First-principles data

formula	space group	case	functional	remark	result	measured
Ti4CoIr3Ge4	Pm	-	PET-OMat-S (machine-learned potential)	-	bulk modulus 179 GPa	-
NbMo4Pt2Cu	P-4m2	Ag substituting for Cu, 1 in 4	PBEsol+DMFT	-	largest lasting moment of a d shell in the paramagnet 0.138 μB; largest instantaneous moment of a d shell 1.786 μB	-
La10Co2InSn	I4/mmm	-	WC	doubtful: it includes the strain energy of another functional's geometry	energy of mixing from La5CoSn and La5CoIn in the P4/mmm structure -0.995 meV/atom	-
Ti2In	Cmcm	(001) surface, 12.0 Å film	DFT (r2SCAN)	-	density of states within about 0.2 eV of the Fermi level 1.349 states/eV per atom	-
Ti5Hf2C2N5	P-1	neutral N vacancy (next to 6 Ti), 28-atom cell, from the pure elements	hybrid DFT (HSE06)	doubtful: it includes the strain energy of another functional's geometry	defect formation energy 2.9 eV	-
Zr2PtNi2	P4/mbm	Pd_Pt, 1 in every 6 substituted	DFT (PBEsol)	-	substitution energy 0.7 eV	-
NbIn	I4/mmm	-	DFT (PBEsol)	-	density of states within about 0.4 eV of the Fermi level 0.627 states/eV per atom	-
CdZnSn2As4	I-4	Sn_As×, periodic cell with 40 atoms	DFT (r2SCAN)	doubtful	net spin moment of the cell 0.270 μB; largest spin moment on one atom 0.048 μB	-
Hf2N2O	P21/m	Se_N (4-fold site), 1 in every 16 substituted	DFT (r2SCAN)	doubtful: two programs disagree under PBEsol	substitution energy 2.4 eV	-
Na5InO4	Pmmn	(010) surface, 3.8 Å film	DFT (LDA)	-	electron affinity 2.9 eV	-
Hg2Zn3S5	Imm2	(010) surface, 9.9 Å film	DFT (r2SCAN)	-	computed smallest direct gap 1.689 eV	-
MoNiB2	P21/m	C_i×, supercell size: 32 atoms, reference: pure elements	DFT (LDA)	doubtful: it includes the strain energy of another functional's geometry	defect formation energy 2.9 eV	-
Mg2Au9Zn	P4/mmm	V_Mg×, periodic cell with 24 atoms	r2SCAN+SOC	-	density of states within about 0.4 eV of the Fermi level 0.301 states/eV per atom	-
HfSn2S2Te3Se	P1	-	TM	doubtful: it includes the strain energy of another functional's geometry	energy of formation -0.5 eV/atom	-
Ba3ScPb2O9	P-3m1	-	DFT (r2SCAN)	-	lattice constant a 5.999 Å; lattice constant c 7.367 Å	-
MgCd4S3Se2	R3m	(11-20) surface, 6.3 Å film	DFT (r2SCAN)	-	ionization energy 6.0 eV	-
TiTaNb2N4	P4mm	(110) slab, 10.8-Å-thick slab	DFT (r2SCAN)	-	mean distance to the nearest neighbour 2.110 Å; distance between the film's outermost nuclei 9.150 Å; shortest distance between two atoms 2.005 Å	-
La6RhTe2	P-62m	Br substituting for Te, 25% Br	hybrid DFT (HSE06)	-	density of states within about 0.4 eV of the Fermi level 0.746 states/eV per atom	-
MgBe2Zn2S5	R3m	(11-20) surface, 7.3 Å film	SCAN+rVV10	-	electron affinity 3.0 eV	-
RbLi2YCl6	R-3	(11-20) slab, 9.7-Å-thick slab	DFT (r2SCAN)	-	ionization energy 7.5 eV	-
In3Al2P5	I-4m2	-	RS-DDH	-	computed band gap 2.0 eV	In3Al2P5 (alloy, P63mc): band gap = 2.23 eV (nanostructure, 300 K, photoluminescence)
Ag3PSe4	I-42m	-	hybrid DFT (HSE06)	-	onset of strong absorption (10 per μm) 2.421 eV; reflectance at 589 nm 24.44 %; refractive index at 589 nm 2.935; extinction coefficient at 589 nm 0.230; refractive index at 193 nm 2.280; extinction coefficient at 193 nm 1.252	-
BaCaZn	C2/m	-	HSEsol	-	density of states within about 0.2 eV of the Fermi level 0.936 states/eV per atom	-
Ga3Al2P2Sb3	R3m	(11-20) slab, 8.3-Å-thick slab	DFT (r2SCAN)	-	electron affinity 4.0 eV	-